Ba3Au4Se4F2 (Fmmm) by hybrid DFT (HSE06) → calculated smallest direct gap 1.75 eV
NaPO3 (C2) by hybrid DFT (HSE06) → calculated smallest direct gap 7.30 eV, mass density 2.51 g/cm3; vs observed: NaPO3 (amorphous): density 2.48 g/cm³
Cs2HgI4 (P21/m) by hybrid DFT (HSE06) → calculated smallest direct gap 2.83 eV
NaScSnS4 (Pmma) by DFT (r2SCAN) → calculated smallest direct gap 1.54 eV
IrSBr5 (P-1) by hybrid DFT (HSE06) → calculated smallest direct gap 2.65 eV
Cs2AgTaS4 (Fddd) by DFT-PBE → calculated smallest direct gap 2.47 eV
monoclinic Rb2MoO4 by hybrid DFT (HSE06) → calculated smallest direct gap 6.10 eV
CsFeI4 (I41/a) by r2SCAN+U+rVV10 → calculated smallest direct gap 1.58 eV
Mn2O3 (C2/m) by r2SCAN+U+rVV10 → calculated smallest direct gap 1.75 eV; vs observed: Mn2O3 (ζ, perovskite, P-1): band gap 0.45 eV (direct)
SmOF (P63mc) by vdW-DF-cx (remark: 4f levels left out) → calculated smallest direct gap 4.81 eV
Ba3Cu2Ge7S18 (P1) by HSEsol → calculated smallest direct gap 2.33 eV, mass density 3.99 g/cm3, energy relative to the most stable decomposition products 30 meV atom⁻¹
BaBiAlS4 (P21/c) by r2SCAN+rVV10 → calculated smallest direct gap 1.97 eV
Y2Ti2O5Se2 (I4/mmm) by hybrid DFT (HSE06) → calculated smallest direct gap 1.28 eV, mass density 4.94 g/cm3, energy relative to the most stable decomposition products -13 meV atom⁻¹
Li11Fe2N7 (C2) by DFT (r2SCAN) → calculated smallest direct gap 0.66 eV
KBiSI2 (P21/m) by hybrid DFT (HSE06) → calculated smallest direct gap 2.08 eV
NaMnGe2O6 (C2/c) by hybrid DFT (HSE06) → calculated smallest direct gap 2.77 eV
CsTlHfF6 (P3m1) by hybrid DFT (HSE06) → calculated smallest direct gap 7.29 eV
pyrargyrite (Ag3SbS3) (R3c) by r2SCAN+rVV10 → calculated smallest direct gap 0.92 eV
SnGeS2 (Pmc21) by hybrid DFT (HSE06) → calculated smallest direct gap 1.74 eV
Li4V2O7 (C2/m) by DFT (r2SCAN) → calculated smallest direct gap 3.88 eV
tetragonal CsAgCl2 by hybrid DFT (HSE06) → calculated smallest direct gap 4.10 eV
AgAu2I3 (C2/m) by hybrid DFT (HSE06) → calculated smallest direct gap 2.93 eV
BeSiO3 (P42/ncm) by hybrid DFT (HSE06) → calculated smallest direct gap 7.36 eV, mass density 3.28 g/cm3, energy relative to the most stable decomposition products 184 meV atom⁻¹
Th3Zr2Pt5Sn5 (R3m) by hybrid DFT (HSE06) → calculated smallest direct gap 1.33 eV
CoMnF6 (R-3) by DFT-PBE → calculated smallest direct gap 0.58 eV
GaPO4 (P-1) by DFT-PBE → calculated smallest direct gap 4.13 eV; vs observed: GaPO4 (P3121): band gap 7.1 eV
LiGeBO3 (P-1) by hybrid DFT (HSE06) → calculated smallest direct gap 4.56 eV, mass density 3.01 g/cm3
KY(SO4)2 (C2) by DFT (r2SCAN) → calculated smallest direct gap 6.38 eV
BaPtH6 (R-3m) by hybrid DFT (HSE06) → calculated smallest direct gap 3.74 eV
TlPaF6 (P63/mmc) by hybrid DFT (HSE06) → calculated smallest direct gap 4.84 eV
Li3In3Sn2Si (Cc) by hybrid DFT (HSE06) → calculated smallest direct gap 0.38 eV
SrHgSnS4 (Ama2) by hybrid DFT (HSE06) → calculated smallest direct gap 2.94 eV